Simulation summary

compound	symmetry	system	method	remark	V/N [Å^3/atom]	expt.
ZnMgO2	P3m1	+0.5% biaxial strain in the (0001) plane	PBE+D3	-	12.1	-
InTe	Fm-3m	-3% uniaxial strain along [001]	PBE	-	30.6	unstrained InTe (Fm-3m): volume 29.22 Å³/atom (diffraction)
TaHf2IrO8	Cmm2	-	LDA	-	11.6	-
Ni4MgGe	P-6m2	at 5 GPa	PET-OMat-S (machine-learned potential)	-	11.7	-
WZrS4	I-4	-	MACE-MPA-0 (machine-learned potential)	-	26.6	-
CuCoSbP	P3m1	+1% biaxial strain in the (11-20) plane	PBE	-	16.2	-
Sb2GaP2As	P3m1	-	PBEsol	-	27.3	-
Mo3WTe8	Imm2	+1% biaxial strain in the (010) plane	rev-vdW-DF2	-	25.8	-
4H diamond (carbon)	P63/mmc	-	WC	-	5.7	C (Fd-3m): volume 5.67 Å³/atom (293 K, diffraction)
cubic barium titanium oxide	Pm-3m	-	PBE	-	13.0	volume 13.61 Å³/atom (diffraction)
MnBaPAs	I4/mmm	-1.6% biaxial strain in the (110) plane	PBEsol	-	21.6	-
Co8MoNb2Ti	P-4m2	-	PBE	-	12.4	-
Zn2SeTe	P3m1	-	r2SCAN	-	25.6	-
GaAl4As5	Imm2	-	LDA	-	22.3	-
Ni4CaO8	R-3m	-1.2% biaxial strain in the (0001) plane	PBE	-	12.0	-
GaIn2PSb2	I-4m2	-1% uniaxial strain along [001]	PET-OMAD-S (machine-learned potential)	-	29.2	-
SnGeSi2O8	Imm2	at 10 GPa	SevenNet-0 (machine-learned potential)	-	9.1	-
Ta2NbN3	Imm2	-2.25% uniaxial strain along [010]	PET-MAD-S 1.6 (machine-learned potential)	-	10.6	-
Ge7Sn	P3m1	-	optB88-vdW	-	26.1	-
RuTaBa2O6	P4/mmm	-	optB88-vdW	-	13.7	-
Si3C	P3m1	-	GFN1-xTB (tight binding)	-	16.3	-
Al3InP4	P-43m	P-43m order	GFN1-xTB (tight binding)	-	22.6	-
SnSi3C4	Amm2	+4.5% uniaxial strain along [001]	PBE	-	12.1	-
MnP-type ZrTe	Pnma	-	PET-MAD-S 1.6 (machine-learned potential)	-	24.9	volume 24.20 Å³/atom (293 K, diffraction)
Mg2SrSb2	P-3m1	-	PBE	-	30.6	volume 29.96 Å³/atom (diffraction)
Co3IrRu2Ta2	C2/m	+1.5% biaxial strain in the (001) plane	PET-MAD-S 1.6 (machine-learned potential)	-	13.7	-
wurtzite SiGe	P63mc	-	GFN1-xTB (tight binding)	-	23.2	-
WMoS3Te	P3m1	-3% biaxial strain in the (0001) plane	PET-OMAD-S+D3(BJ) (machine-learned potential)	-	17.1	-
ZrSnSe4	I-4	-	PBE	-	34.5	-
MnCaS2	I41/amd	-	PBE	-	20.1	-
Pb5C4Ge	P3m1	at 2 GPa	CHGNet 0.3.0 (machine-learned potential)	doubtful: it relaxed to a cell whose proportions differ from the given one's by over 8%	20.6	-
Co2Si-type dinickel germanide	-	-	PBE	-	12.0	-